Simulation summary

Q: What does r2SCAN+rVV10 give for TaWTe4 in Cm?
A: The g(E_F) is 0.38 per eV per atom.

Q: What does r2SCAN give for Mg2Ag5Ga4 in Immm?
A: The unscreened Drude plasma frequency ħω_p is 5.70 eV, the unscreened plasma energy (minimum over polarisation directions) is 4.88 eV, the lowest-energy plasmon is 10.04 eV, the −ε′/ε″ (633 nm) is 0.53, the solar absorptance of an opaque sample is 28 % and the T_vis of a 10 nm film is 19 %.

Task: estimate the r2SCAN+rVV10 shifted to the HSE06 gap result for Cs2Ag2ZrS4 in P42/mcm.
Answer: threshold energy for direct absorption of 1 per micrometer 3.65 eV, computed absorption onset energy minus bandgap 0.57 eV, threshold energy for direct absorption of 10 per micrometer 3.88 eV, coefficient of direct absorption for 589 nm light 0.00 per μm and theoretical maximum power conversion efficiency of a 0.5 μm thick solar cell from direct absorption 0.6 %

Q: What does r2SCAN give for Na3PS4 in I-43m?
A: The mean atomic volume is 21 Å³ per atom.
Experimentally, Na3PS4 (P-421c) has a volume of 21.44 Å³/atom (300 K, diffraction).

Task: estimate the r2SCAN result for MnPt6Zn in P4/mmm.
Answer: formation energy per atom -0.4 eV/atom

Task: estimate the r2SCAN result for HfVGe in P4/nmm.
Answer: average Bader charge of Hf 1.30 e, average Bader charge of V 0.55 e and average Bader charge of Ge -1.85 e

Task: estimate the HSE06 result for Sr2GdUO6 in Fm-3m.
Answer: computed band gap 3.3 eV

Task: estimate the HSE06 result for Ra2NpO2(PO4)2 in C2/m.
Answer: computed band gap 3.7 eV

Task: estimate the r2SCAN result for ScCu6Zn6 in Immm.
Answer: elastic stiffness constant C11 187 GPa, elastic stiffness constant C12 83.0 GPa, elastic stiffness constant C13 82.8 GPa, elastic stiffness constant C22 228 GPa, elastic stiffness constant C23 65.6 GPa and elastic stiffness constant C33 215 GPa

Task: estimate the r2SCAN+rVV10 result for RbGdSe2 in R-3m.
Answer: modulus of the gadolinium nuclear quadrupole coupling e²Qq/h 99.0 MHz, highest zero-field quadrupole resonance frequency of the Gd nuclei 49.5 MHz, V_zz at the Se nucleus -0.028 ×10²¹ V/m² and Se-site field-gradient asymmetry parameter 0.81

Task: estimate the r2SCAN+rVV10 result for Ba2OSe in I-42d.
Answer: shortest Ba–O distance 2.53 angstrom and shortest Ba–Se distance 3.24 angstrom

Task: estimate the r2SCAN result for Sr2La2CuTi3O12 in P4/mmm.
Answer: magnetic moment 0.0 μ_B/atom

Q: What does r2SCAN give for ScAl in P4/mmm?
A: The shear modulus is 49.8 GPa, the elastic modulus (E) is 124 GPa, the Poisson coefficient is 0.25, the theoretical density is 3.09 g cm⁻³, the hydrostatic bulk modulus is 81.4 GPa and the Ranganathan–Ostoja-Starzewski anisotropy index is 2.3.

Task: estimate the r2SCAN+rVV10 result for Sc6BiSb2Te3 in C2/m.
Answer: mean atomic volume 25 Å³ per atom

Task: estimate the r2SCAN result for Ca5Zn2Sn5 in Immm.
Answer: DOS(E_F) (with SOC) 0.25 per eV per atom

Task: estimate the r2SCAN+rVV10 result for C18H18CoN4O6 in P-1.
Answer: hole effective mass along [101] 23 m₀

Q: What does r2SCAN give for VMnRu2 in P4/mmm?
A: The mean imaginary part of the interband dielectric function from 800 to 2500 nm is 45.

Task: estimate the r2SCAN result for Au4SnSb3 in Imm2.
Answer: unscreened Drude plasma frequency ħω_p 5.53 eV, unscreened plasma energy (minimum over polarisation directions) 5.37 eV, lowest-energy plasmon 12.55 eV, −ε′/ε″ (633 nm) 0.84, solar absorptance of an opaque sample 24 % and T_vis of a 10 nm film 22 %

Q: What does r2SCAN give for Ti2ReHg in P4/mmm?
A: The interband contribution to ε_2 at 3 eV is 23 and the interband contribution to ε_2 at 5 eV is 13.

Q: What does r2SCAN+rVV10 give for KHg2SnBr8 in P-1?
A: The in-plane electron mass is 7.1 m₀, the density of states effective mass for electrons is 8.5 m₀, the effective density of states at the conduction band edge at room temperature is 6.2e+20 cm^-3, the energy offset of the next same-spin conduction band is 0.71 eV, the m_h* is 8.5 m₀ and the in-plane hole mass is 7.8 m₀.

Q: What does r2SCAN+U give for Ba3Cr2SbO9 in Ama2?
A: The magnetization is 0.29 T.

Q: What does r2SCAN give for Ca3NiCu8 in R-3m?
A: The interband contribution to ε_2 at 3 eV is 7.8 and the interband contribution to ε_2 at 5 eV is 5.1.

Q: What does r2SCAN give for La6MgGe2S14 in P3?
A: The elastic stiffness constant C11 is 107 GPa, the elastic stiffness constant C12 is 38.5 GPa, the elastic stiffness constant C13 is 47.2 GPa, the elastic stiffness constant C33 is 97.6 GPa, the elastic stiffness constant C44 is 37.9 GPa and the elastic stiffness constant C14 is -2.0 GPa.

Q: What does r2SCAN give for Hf6C4P in Cmcm?
A: The Drude plasma energy ħΩ_p is 2.61 eV, the rms band velocity at the Fermi level is 4.81 ×10⁵ m/s, the product of resistivity and mean free path is 36.7 ×10⁻¹⁶ Ω m², the lowest free-carrier plasma energy is 1.41 eV, the largest principal value of ω_p is 3.14 eV and the ρ_0λ along the best axis is 27.0 ×10⁻¹⁶ Ω m².

Task: estimate the r2SCAN result for Ca2Rh4ZnSn3 in P-4m2.
Answer: computed fundamental gap including spin–orbit effects 0.00 eV

Q: What does r2SCAN give for Li5Si2As4 in C2/m?
A: The interband contribution to ε_2 at 3 eV is 7.2 and the interband contribution to ε_2 at 5 eV is 11.

Q: What does r2SCAN give for MgPa2S5 in Pbam?
A: The density of states effective mass for electrons is 1.3 m₀, the effective density of states at the conduction band edge at room temperature is 3.7e+19 cm^-3, the energy offset of the next same-spin conduction band is 0.10 eV, the m_h* is 1.8 m₀, the hole DOS effective mass is 2.5 m₀ and the valence-band effective DOS at room temperature is 9.8e+19 cm^-3.

Q: What does r2SCAN give for Y2FeNi in Amm2?
A: The maximum sphere-projected spin moment is 2.66 μ_B.

Task: estimate the GW (G₀W₀@r2SCAN) result for K2NiF4-type Ca2SiO4.
Answer: computed min. direct gap 8.28 eV, Z(VBM) 0.80 and spectral weight of the quasiparticle peak at the CBM 0.85

Q: What does r2SCAN give for PtGaO4 in I41md?
A: The elastic stiffness constant C11 is 436 GPa, the elastic stiffness constant C12 is 67.2 GPa, the elastic stiffness constant C13 is 163 GPa, the elastic stiffness constant C33 is 455 GPa, the elastic stiffness constant C44 is 104 GPa and the elastic stiffness constant C66 is 28.3 GPa.

Task: estimate the r2SCAN+U result for MnF3 in P-1.
Answer: elastic stiffness constant C11 52.4 GPa, elastic stiffness constant C12 30.4 GPa, elastic stiffness constant C13 -20.3 GPa, elastic stiffness constant C22 76.7 GPa, elastic stiffness constant C23 -2.5 GPa and elastic stiffness constant C33 103 GPa

Task: estimate the r2SCAN+U result for NiAs2O6 in P-31m.
Answer: average Bader charge of Ni 1.45 e, average Bader charge of As 2.90 e and average Bader charge of O -1.21 e